Task: estimate the rigid-ion Morse (force field) result for Mg₂ZnSiO₅ (#67).
Answer: VRH shear modulus G 72.61 GPa, Hill-averaged Young's modulus 187.5 GPa, frequency of the highest optical mode at Γ in the computed cell 972.8 cm⁻¹, ν_VRH 0.291, longitudinal sound velocity v_l (polycrystalline) 7.984 km s⁻¹ and isotropic aggregate V_S 4.334 km s⁻¹

Q: What does SevenNet-0 (machine-learned potential) give for Pb4S3Se (Pmmm)?
A: The VRH shear modulus G is 20.24 GPa, the Hill-averaged Young's modulus is 53.22 GPa, the ν_VRH is 0.315, the longitudinal sound velocity v_l (polycrystalline) is 3.164 km s⁻¹, the isotropic aggregate V_S is 1.645 km s⁻¹ and the Θ_D (elastic) is 180.8 K.

Q: What does Stillinger-Weber (force field) give for CdHgTe₂ (#8)?
A: The VRH shear modulus G is 17.04 GPa, the Hill-averaged Young's modulus is 45.09 GPa, the ν_VRH is 0.323, the longitudinal sound velocity v_l (polycrystalline) is 3.058 km s⁻¹, the isotropic aggregate V_S is 1.563 km s⁻¹ and the Θ_D (elastic) is 161.2 K.

Q: What does DFT (PBE) give for LiCuCl₂ (#156)?
A: The VRH shear modulus G is 9.81 GPa, the Hill-averaged Young's modulus is 26.85 GPa, the elastic modulus C11 is 49.72 GPa, the elastic modulus C12 is 30.41 GPa and the elastic modulus C13 is 23.40 GPa.

Q: What does DFT (PBE) give for CuAu-ordered AgInSe₂ (#115)?
A: The VRH shear modulus G is 13.78 GPa, the Hill-averaged Young's modulus is 37.51 GPa, the elastic modulus C11 is 68.59 GPa, the elastic modulus C12 is 26.82 GPa, the elastic modulus C13 is 39.16 GPa and the elastic modulus C33 is 57.91 GPa.

Task: estimate the r²SCAN+D3(BJ) result for AlIn₂GaN₄ (#111).
Answer: VRH shear modulus G 81.01 GPa, Hill-averaged Young's modulus 210.1 GPa, mixing energy relative to AlIn₃N₄ and AlGa₃N₄ in the P4̄3m structure 31.52 meV per atom, ν_VRH 0.297, empirically estimated Vickers hardness 12.23 GPa and longitudinal sound velocity v_l (polycrystalline) 6.772 km s⁻¹

Q: What does Tersoff (force field) give for Si₃C (#44)?
A: The VRH shear modulus G is 89.70 GPa, the Hill-averaged Young's modulus is 223.0 GPa, the alloy formation energy referenced to the P63/mmc phases of silicon and carbon is -108.1 meV per atom, the ν_VRH is 0.243, the empirically estimated Vickers hardness is 13.54 GPa and the longitudinal sound velocity v_l (polycrystalline) is 9.798 km s⁻¹.

Task: estimate the MACE-MPA-0 (machine-learned potential) result for Pd4SeO3 (I-42m).
Answer: VRH shear modulus G 26.13 GPa, Hill-averaged Young's modulus 72.87 GPa, frequency of the highest optical mode at Γ in the computed cell 452.7 cm⁻¹, mixing energy relative to PdO and PdSe in the P42/mmc structure 108.8 meV per atom, ν_VRH 0.394 and longitudinal sound velocity v_l (polycrystalline) 4.412 km s⁻¹

Task: estimate the PBE+D3(BJ) result for antiperovskite Sr3SnO (Pm-3m) (remark: doubtful).
Answer: VRH shear modulus G 39.13 GPa, Hill-averaged Young's modulus 92.52 GPa, elastic modulus C11 95.13 GPa, elastic modulus C12 25.22 GPa, elastic modulus C44 42.19 GPa and ν_VRH 0.182

Task: estimate the PET-OMat-S (machine-learned potential) result for LiSrAl₃P₄ (#215).
Answer: VRH shear modulus G 12.18 GPa, Hill-averaged Young's modulus 34.17 GPa, elastic modulus C11 82.70 GPa, elastic modulus C12 45.77 GPa, elastic modulus C44 9.17 GPa and frequency of the highest optical mode at Γ in the computed cell 510.3 cm⁻¹

Task: estimate the PET-OMat-S (machine-learned potential) result for V₁₂FeCoNi₂ (#202).
Answer: VRH shear modulus G 90.30 GPa, Hill-averaged Young's modulus 233.9 GPa, frequency of the highest optical mode at Γ in the computed cell 346.2 cm⁻¹, mixing energy relative to V₆CoNi and V₆FeNi in the Pm3̄ structure -1.195 meV per atom, ν_VRH 0.295 and longitudinal sound velocity v_l (polycrystalline) 6.692 km s⁻¹

Q: What does PET-OMat-S (machine-learned potential) give for SnSi3C2Ge2 (R3m)?
A: The VRH shear modulus G is 42.76 GPa, the Hill-averaged Young's modulus is 111.2 GPa, the elastic modulus C11 is 154.6 GPa, the elastic modulus C12 is 56.99 GPa, the elastic modulus C13 is 52.41 GPa and the elastic modulus C33 is 208.8 GPa.

Q: What does rigid-ion Morse (force field) give for Li₂CoTiO₄ (#12)?
A: The VRH shear modulus G is 44.08 GPa, the Hill-averaged Young's modulus is 117.9 GPa, the ν_VRH is 0.337, the longitudinal sound velocity v_l (polycrystalline) is 6.601 km s⁻¹, the isotropic aggregate V_S is 3.272 km s⁻¹ and the Θ_D (elastic) is 519.8 K.

Q: What does DFT-LDA give for Sn₅Si₃ (#215)?
A: The VRH shear modulus G is 38.26 GPa, the Hill-averaged Young's modulus is 94.62 GPa, the frequency of the highest optical mode at Γ in the computed cell is 342.4 cm⁻¹ and the alloy formation energy referenced to the Fd3̄m phases of silicon and tin is 130.0 meV per atom.

Task: estimate the MACE-MPA-0 (machine-learned potential) result for GaAlIn2O6 (Cm).
Answer: VRH shear modulus G 40.38 GPa, Hill-averaged Young's modulus 110.9 GPa, frequency of the highest optical mode at Γ in the computed cell 723.1 cm⁻¹, ν_VRH 0.373, longitudinal sound velocity v_l (polycrystalline) 5.842 km s⁻¹ and isotropic aggregate V_S 2.630 km s⁻¹

Task: estimate the r2SCAN meta-GGA result for MoO₃ (#63).
Answer: VRH shear modulus G 49.76 GPa, Hill-averaged Young's modulus 128.6 GPa, ν_VRH 0.292, longitudinal sound velocity v_l (polycrystalline) 6.362 km s⁻¹, isotropic aggregate V_S 3.450 km s⁻¹ and Θ_D (elastic) 472.2 K
As measured, MoO3 (Pnma) has a Debye temperature of 340 K (calorimetric, specific heat).

Q: What does PET-MAD-S 1.6 (machine-learned potential) give for La₂Pd₂Pt₂Ga₃Al₃ (#164)?
A: The VRH shear modulus G is 53.59 GPa, the Hill-averaged Young's modulus is 137.0 GPa, the frequency of the highest optical mode at Γ in the computed cell is 407.7 cm⁻¹ and the mixing energy relative to La₂Pd₄Ga₃Al₃ and La₂Pt₄Ga₃Al₃ in the P6/mmm structure is -6.540 meV per atom.

Q: What does MACE-MPA-0 (machine-learned potential) give for Y₃LuO₃S₃ (#6)?
A: The VRH shear modulus G is 23.59 GPa, the Hill-averaged Young's modulus is 62.59 GPa, the frequency of the highest optical mode at Γ in the computed cell is 501.5 cm⁻¹, the mixing energy relative to Y₄O₃S₃ and Lu₄O₃S₃ in the Pm structure is 2.333 meV per atom, the ν_VRH is 0.327 and the longitudinal sound velocity v_l (polycrystalline) is 4.284 km s⁻¹.

Task: estimate the MACE-MPA-0 (machine-learned potential) result for Ga₃Sc₂AlPN₅ (#143).
Answer: VRH shear modulus G 48.71 GPa, Hill-averaged Young's modulus 126.1 GPa, frequency of the highest optical mode at Γ in the computed cell 558.5 cm⁻¹, mixing energy relative to Ga₃Sc₂AlN₆ and Ga₃Sc₂AlP₆ in the P31m structure 10.96 meV per atom, ν_VRH 0.294 and longitudinal sound velocity v_l (polycrystalline) 6.192 km s⁻¹

Task: estimate the DFT-LDA result for rock-salt CdS (#225).
Answer: VRH shear modulus G 42.87 GPa, Hill-averaged Young's modulus 112.6 GPa, elastic modulus C11 186.7 GPa, elastic modulus C12 57.63 GPa, elastic modulus C44 32.43 GPa and ν_VRH 0.314
Experimentally, CdS (P63mc) has a Young's modulus of 45 GPa. Experimentally, CdS (hexagonal, P63mc) has a shear modulus of 15 GPa (polycrystal, 293 K) and a Poisson's ratio of 0.38 (293 K, polycrystal average from single-crystal data).

Task: estimate the SevenNet-0 (machine-learned potential) result for WO₃ (#129).
Answer: VRH shear modulus G 92.12 GPa, Hill-averaged Young's modulus 238.1 GPa, elastic modulus C11 339.2 GPa, elastic modulus C12 221.3 GPa, elastic modulus C13 104.7 GPa and elastic modulus C33 248.5 GPa

Q: What does PET-OMAD-S (machine-learned potential) give for Cd3Hg5Zn2Te10 (P1)?
A: The VRH shear modulus G is 13.91 GPa, the Hill-averaged Young's modulus is 37.55 GPa, the frequency of the highest optical mode at Γ in the computed cell is 176.9 cm⁻¹ and the mixing energy relative to Cd₄ZnTe₅ and Hg₄ZnTe₅ in the Cm structure is 1.935 meV per atom.

Q: What does MACE-MPA-0 (machine-learned potential) give for Li₂ZrMoO₆ (#148)?
A: The VRH shear modulus G is 76.13 GPa, the Hill-averaged Young's modulus is 190.3 GPa, the elastic modulus C11 is 235.6 GPa, the elastic modulus C12 is 64.14 GPa, the elastic modulus C13 is 85.61 GPa and the elastic modulus C33 is 200.5 GPa.

Q: What does SevenNet-0 (machine-learned potential) give for FeCoNi (#107) (remark: doubtful: it relaxed to a cell whose proportions differ from the given one's by over 8%)?
A: The VRH shear modulus G is 42.99 GPa, the Hill-averaged Young's modulus is 103.2 GPa, the elastic modulus C11 is 116.9 GPa, the elastic modulus C12 is -4.06 GPa, the elastic modulus C13 is 51.51 GPa and the elastic modulus C33 is 97.71 GPa.
Measurements on FeCoNi (alloy, Fm-3m) find a Young's modulus of 174 GPa (isotropic average from single-crystal sound velocities). Measurements on FeCoNi (Fm-3m) find a shear modulus of 60 GPa (polycrystal).